{"formula": "intermetallic TaAl", "sg": "Pm-3m, cubic", "xc": "DFT (PBE)", "average DOS within approximately ±0.2 eV of the Fermi level [states/eV per atom]": 0.986, "⟨v_F⟩ [10⁵ m/s]": 4.268, "energy per atom referenced to the CuPt-type structure [meV/atom]": 157.0}
{"formula": "VWS2Se2", "sg": "P-6m2, hexagonal", "xc": "PBE+D3(BJ)", "average DOS within approximately ±0.2 eV of the Fermi level [states/eV per atom]": 0.235, "spin polarization near the Fermi level [%]": -7.44, "largest on-site spin moment [Bohr magnetons]": 0.797}
{"formula": "Ba2TiVS6 (barium titanium vanadium sulfide)", "sg": "P-3m1, trigonal", "case": "(11-20) biaxial strain, ε = +1.5%", "xc": "DFT (PBEsol)", "remark": "doubtful", "average DOS within approximately ±0.2 eV of the Fermi level [states/eV per atom]": 0.305}
{"formula": "zinc germanium arsenide", "sg": "R3m, rhombohedral", "case": "[1-100]–[0001] shear strain: +5.4%", "xc": "DFT (PBEsol)", "remark": "doubtful: the k-mesh, or the interpolation on it, may be too coarse", "average DOS within approximately ±0.2 eV of the Fermi level [states/eV per atom]": 0.158, "⟨v_F⟩ [10⁵ m/s]": 4.778}
{"formula": "delta′-niobium mononitride", "sg": "P6_3/mmc, hexagonal", "xc": "DFT-LDA", "average DOS within approximately ±0.2 eV of the Fermi level [states/eV per atom]": 0.199, "⟨v_F⟩ [10⁵ m/s]": 4.824, "modulus of rigidity (Hill average) [GPa]": 218.7, "E_VRH [GPa]": 544.8, "elastic stiffness coefficient c11 [GPa]": 643.9, "elastic stiffness coefficient c12 [GPa]": 239.0, "observed": "NbN (hexagonal epsilon-NbN, P63/mmc): shear modulus 200.5 GPa (ceramic, 300 K, ultrasonic interferometry); NbN (ε, hexagonal, P63/mmc): Young's modulus 480 GPa"}
{"formula": "VNbC2 (vanadium niobium carbide)", "sg": "P-6m2, hexagonal", "case": "(0001) biaxial strain, ε = -1.5%", "xc": "DFT (PBE)", "average DOS within approximately ±0.2 eV of the Fermi level [states/eV per atom]": 0.769, "⟨v_F⟩ [10⁵ m/s]": 2.961, "spin polarization near the Fermi level [%]": 2.66, "largest on-site spin moment [Bohr magnetons]": 0.481, "E_strained − E_unstrained [meV/atom]": 9.608, "average in-plane normal stress (+ tensile, − compressive) [GPa]": -9.139}
{"formula": "intermetallic Ni3Sn4", "sg": "C2/m, monoclinic", "case": "under uniaxial strain of -0.5% in the [010] direction", "xc": "DFT (PBE)", "average DOS within approximately ±0.2 eV of the Fermi level [states/eV per atom]": 0.436, "E_strained − E_unstrained [meV/atom]": 0.138, "σ_uniaxial (tensile > 0) [GPa]": -0.464}
{"formula": "Fe2SSe", "sg": "P-6m2, hexagonal", "case": "at a pressure of 6 GPa", "xc": "r2SCAN+SOC", "average DOS within approximately ±0.2 eV of the Fermi level [states/eV per atom]": 0.822, "⟨v_F⟩ [10⁵ m/s]": 2.846}
{"formula": "intermetallic FePt2Ni5", "sg": "P4/mmm, tetragonal", "case": "+1.5% equibiaxial strain in (001), other strain components zero", "xc": "DFT (PBEsol)", "average DOS within approximately ±0.2 eV of the Fermi level [states/eV per atom]": 1.290, "spin polarization near the Fermi level [%]": -60.04, "largest on-site spin moment [Bohr magnetons]": 2.951, "E_strained − E_unstrained [meV/atom]": 7.690, "average in-plane normal stress (+ tensile, − compressive) [GPa]": 6.966}
{"formula": "α-ThSi2-type lanthanum disilicide", "xc": "DFT (PBEsol)", "average DOS within approximately ±0.2 eV of the Fermi level [states/eV per atom]": 0.512, "Drude plasma energy ħω_p averaged over directions [eV]": 5.295, "intraband plasma frequency ω_p (E ∥ ab) [eV]": 5.295, "ħω_p,c [eV]": 5.295, "direction-averaged ρλ [10⁻¹⁶ Ω m²]": 12.17, "basal-plane ρλ [10⁻¹⁶ Ω m²]": 12.34}
{"formula": "Sb2InP3", "sg": "P-6m2, hexagonal", "xc": "DFT (PBEsol)", "average DOS within approximately ±0.2 eV of the Fermi level [states/eV per atom]": 0.346}
{"formula": "hafnium ditelluride", "sg": "P-3m1, trigonal", "xc": "PBE+D3(BJ)", "average DOS within approximately ±0.2 eV of the Fermi level [states/eV per atom]": 0.295, "⟨v_F⟩ [10⁵ m/s]": 5.183}
{"formula": "intermetallic RhCo", "sg": "R-3m, rhombohedral", "case": "(0001) biaxial strain, ε = -1.5%", "xc": "DFT (PBE)", "average DOS within approximately ±0.2 eV of the Fermi level [states/eV per atom]": 1.465, "⟨v_F⟩ [10⁵ m/s]": 3.519, "spin polarization near the Fermi level [%]": -27.43, "largest on-site spin moment [Bohr magnetons]": 1.834, "E_strained − E_unstrained [meV/atom]": 9.437, "average in-plane normal stress (+ tensile, − compressive) [GPa]": -8.019}
{"formula": "epsilon-tantalum mononitride", "sg": "P-62m, hexagonal", "xc": "rVV10", "average DOS within approximately ±0.2 eV of the Fermi level [states/eV per atom]": 0.091}
{"formula": "tetrairon nitride", "sg": "Pm-3m, cubic", "xc": "DFT (PBEsol)", "average DOS within approximately ±0.2 eV of the Fermi level [states/eV per atom]": 1.013, "spin polarization near the Fermi level [%]": -15.53, "largest on-site spin moment [Bohr magnetons]": 2.821, "observed": "ordered moment 2.98 μB (fcc, for Fe, 300 K, one of two Fe sublattices)"}
{"formula": "ZrRuBi", "sg": "P-62m", "case": "at 6 GPa", "xc": "DFT (PBEsol)", "average DOS within approximately ±0.2 eV of the Fermi level [states/eV per atom]": 0.655}
{"formula": "Ru2BaSb2S", "sg": "P4/mmm, tetragonal", "xc": "DFT (PBEsol)", "average DOS within approximately ±0.2 eV of the Fermi level [states/eV per atom]": 0.867, "spin polarization near the Fermi level [%]": -4.63, "largest on-site spin moment [Bohr magnetons]": 0.590}
{"formula": "intermetallic W3MoRu2", "sg": "Amm2, orthorhombic", "case": "at a pressure of 16 GPa", "xc": "DFT (PBEsol)", "average DOS within approximately ±0.2 eV of the Fermi level [states/eV per atom]": 0.787}
{"formula": "MoHf2CN2", "sg": "P3m1, trigonal", "case": "(0001) biaxial strain, ε = -1.5%", "xc": "DFT (PBEsol)", "average DOS within approximately ±0.2 eV of the Fermi level [states/eV per atom]": 0.344, "E_strained − E_unstrained [meV/atom]": 7.645, "average in-plane normal stress (+ tensile, − compressive) [GPa]": -7.086}
{"formula": "ZrV3N4 (zirconium vanadium nitride)", "sg": "Pm-3m, cubic", "case": "using the Hf3ZrN4 cell parameters", "xc": "DFT-LDA", "average DOS within approximately ±0.2 eV of the Fermi level [states/eV per atom]": 1.060, "spin polarization near the Fermi level [%]": 29.09, "largest on-site spin moment [Bohr magnetons]": 0.573}
{"formula": "AlW", "sg": "Cmmm", "case": "on the lattice of TiW", "xc": "DFT-LDA", "average DOS within approximately ±0.2 eV of the Fermi level [states/eV per atom]": 0.499, "⟨v_F⟩ [10⁵ m/s]": 6.503}
{"formula": "NbTa2Ge2Si4", "sg": "C2", "xc": "DFT-LDA", "average DOS within approximately ±0.2 eV of the Fermi level [states/eV per atom]": 0.368}
{"formula": "WPb2", "sg": "P6222", "xc": "DFT (PBEsol)", "average DOS within approximately ±0.2 eV of the Fermi level [states/eV per atom]": 0.711}
{"formula": "Ni2GeSi", "sg": "Pmn2_1, orthorhombic", "case": "under uniaxial strain of +1.5% in the [001] direction", "xc": "DFT (PBE)", "average DOS within approximately ±0.2 eV of the Fermi level [states/eV per atom]": 0.307}